Calculated properties

r²SCANh run on Ti2Pt2GeSi in R3m finished: calculated E_gap = 1.66 eV
rSCAN run on B2AsSb in R3m, (11-20) surface, 5.3 Å film finished: calculated E_gap = 0.00 eV
HSE06@PBE run on MoSSe in Pm finished: calculated E_gap = 1.12 eV; vs experiment: MoSSe (P3m1): band gap 1.96 eV (film, 1 layer, 13 K, scanning tunnelling spectroscopy)
HSE06@PBE run on Mo2S3Se in P21/m, sheet, 2 layers finished: calculated E_gap = 1.64 eV; vs experiment: Mo2S3Se (alloy, P63/mmc): optical gap 1.79 eV (1 layer, photoluminescence)
DFT-LDA run on orthorhombic AgInS2, (010) surface, 4.1 Å film finished: calculated E_gap = 1.91 eV; vs experiment: bulk AgInS2 (Pna21): band gap 1.98 eV (300 K, polarized electroreflectance)
GGA-PBEsol run on Na6ZnGe2 (sodium zinc germanide) in C2/m, (010) surface, 10.4 Å film finished: calculated E_gap = 0.00 eV
HSE06@PBE run on HfO2 (hafnium oxide) in P42/nmc, (100) surface, 3.5 Å film finished: calculated E_gap = 5.70 eV; vs experiment: bulk HfO2 (amorphous): band gap 5.7 eV (electron energy loss spectroscopy)
HSE06@PBE run on InGaS2, sheet finished: calculated E_gap = 3.18 eV